Simulation summary

## SnTiMg2O6 in R3
DFT (PBEsol) results
V/N: 10.8 Å³ per atom

## MgKH3 in Pm-3m, -0.75% [111] uniaxial strain
DFT (PBEsol) results
polycrystalline Poisson's ratio ν (Hill average): 0.151
polycrystalline longitudinal sound velocity: 6.872 km s⁻¹
v_t (polycrystal): 4.405 km s⁻¹
Debye temperature (elastic): 621.8 K

## Mo3Al in P4/mmm
DFT (PBE) results
incompressibility: 212 GPa

## In3CuAg in P3m1
DFT (PBEsol) results
lowest zone-center optical phonon frequency (negative if imaginary): 61.82 cm⁻¹

## GaScN2 in R-3m
PBEsol+SOC results
theoretical bandgap energy: 1.36 eV

## TaC2 in P6/mmm
DFT (PBE) results
V/N: 9.2 Å³ per atom

## MoP in P-6m2
PET-OMAD-S (machine-learned potential) results
lowest zone-center optical phonon frequency (negative if imaginary): 397.0 cm⁻¹

## Ta2ZrC3 in P-3m1
PET-OMAD-S (machine-learned potential) results
V/N: 11.4 Å³ per atom

## antifluorite K2Te
rSCAN results
theoretical bandgap energy: 2.51 eV

## shandite-type Ni3Sn2S2 in R-3m, +1.5% biaxial strain in the (0001) plane, other dimensions held
r2SCAN meta-GGA results
density of states within about 0.2 eV of the Fermi energy: 0.439 states/eV per atom
E_strained − E_unstrained: 3.706 meV atom⁻¹
mean in-plane stress σ_∥ (positive = tensile): 2.339 GPa

## Lu in P63/mmc, under an applied pressure of 2 GPa
r2SCAN meta-GGA results
room-temperature resistivity: 48.0 uOhm cm
measured: Lu (P63/mmc) at ambient pressure: resistivity = 59 μΩ cm (298 K)

## Co2LaB2 in I4/mmm, +1% [001] uniaxial strain
DFT (PBEsol) results
density of states within about 0.2 eV of the Fermi energy: 0.434 states/eV per atom
direction-averaged Drude plasma frequency: 3.904 eV
ħω_p,ab: 3.621 eV
bare c-axis plasma frequency ω_p,c: 4.416 eV
direction-averaged ρλ: 13.64 10⁻¹⁶ Ω m²
bulk resistivity × MFP, basal plane: 15.48 10⁻¹⁶ Ω m²

## CdBeSSe in P3m1
DFT (PBEsol) results
theoretical bandgap energy: 0.99 eV

## half-Heusler NiScSb, (111) in-plane biaxial strain of +1%
rSCAN results
theoretical minimum direct energy gap: 1.357 eV

## bcc Na, under an applied pressure of 4 GPa
DFT (PBEsol) results
length of lattice vector a: 3.784 angstrom
ρ: 1.409 g/cc
mean nearest-neighbor separation: 3.277 angstrom
shortest Na–X distance (X in the first shell): 3.277 angstrom
maximum distance from Na to its first-shell neighbors: 3.277 angstrom
ΔV/V_0: -25.59 %
measured: Na (Im-3m) at ambient pressure: a = 4.3 Å (298 K); Na (bcc, Im-3m) at ambient pressure: density = 0.966 g/cm³ (293 K, X-ray)

## Mo2NbTa in Fm-3m
WC results
density of states within about 0.2 eV of the Fermi energy: 0.587 states/eV per atom
mean magnitude of the group velocity on the Fermi surface: 8.050 10⁵ m/s

## AlScN2 in R3m
GLLB-SC results
theoretical minimum direct energy gap: 5.657 eV

## W2TaNb in Cmm2
DFT (PBEsol) results
remark: without LO-TO splitting
maximum zone-center phonon frequency (no LO-TO splitting): 217 cm⁻¹

## Na2O in Fm-3m
DFT (PBEsol) results
lowest zone-center optical phonon frequency (negative if imaginary): 239.2 cm⁻¹
lattice thermal conductivity (κ_xx + κ_yy + κ_zz)/3 at 300 K: 8.082 W/(m K)
orientation-averaged phonon thermal conductivity at 300 K for isotopically pure material: 8.083 W/(m K)

## zinc-blende AlSb, (001) in-plane biaxial strain of +1.5%
PBE+SOC results
V/N: 30.7 Å³ per atom
measured: unstrained AlSb (F-43m): volume = 28.86 Å³/atom (diffraction)

## Be2HgS3 in P3m1
DFT (PBEsol) results
lowest zone-center optical phonon frequency (negative if imaginary): 43.60 cm⁻¹

## delafossite LaCuO2 in R-3m
DFT (PBEsol) results
V/N: 17.7 Å³ per atom
measured: volume = 18.10 Å³/atom (diffraction)

## 3R-InAgO2
GLLB-SC results
theoretical bandgap energy: 1.34 eV
measured: optical gap = 1.9 eV (optical onset)

## PdTe in P63/mmc, in the ScTe lattice
DFT (PBE) results
remark: doubtful
mean magnitude of the group velocity on the Fermi surface: 4.317 10⁵ m/s

## In3BSb4 in P-43m
PET-OMAD-S (machine-learned potential) results
V/N: 29.6 Å³ per atom

## MoNbZrC2 in R3m
r2SCAN meta-GGA results
remark: without LO-TO splitting
maximum zone-center phonon frequency (no LO-TO splitting): 621 cm⁻¹

## RuLu in Pm-3m
DFT-LDA results
V/N: 17.2 Å³ per atom
measured: volume = 18.45 Å³/atom (diffraction)

## tetragonal Pt2Si, under an applied pressure of 1.5 GPa
DFT (PBE) results
V/N: 15.9 Å³ per atom
measured: Pt2Si (I4/mmm) at ambient pressure: volume = 15.49 Å³/atom (diffraction)

## delafossite CuGaO2 in R-3m, +1.2% uniaxial strain along [0001]
DFT-LDA results
remark: doubtful
m_h* (harmonic average over directions): 0.958 m_e

## AlTi in P-6m2, periodic 3/3 multilayer
DFT-LDA results
density of states within about 0.4 eV of the Fermi energy: 0.908 states/eV per atom

## D022 TiAl3 in I4/mmm
DFT (PBE) results
V/N: 15.9 Å³ per atom

## cubic InP in F-43m, -2.4% [111] uniaxial strain
PBEsol on HSE06 bands + spin-orbit coupling results
one-third of the trace of the electron mobility tensor at 300 K: 3590 cm² V⁻¹ s⁻¹
electron mobility along the stress direction at 300 K: 3411 cm² V⁻¹ s⁻¹
μ_n (⊥ stress, avg., 300 K): 3680 cm² V⁻¹ s⁻¹
directionally averaged hole mobility at 300 K: 346.9 cm² V⁻¹ s⁻¹
hole mobility along the stress direction at 300 K: 767.5 cm² V⁻¹ s⁻¹
mean hole mobility transverse to the applied stress at 300 K: 136.6 cm² V⁻¹ s⁻¹
measured: unstrained InP (cubic, F-43m): electron mobility = 4600 cm²/(V s) (300 K), hole mobility = 150 cm²/(V s) (300 K)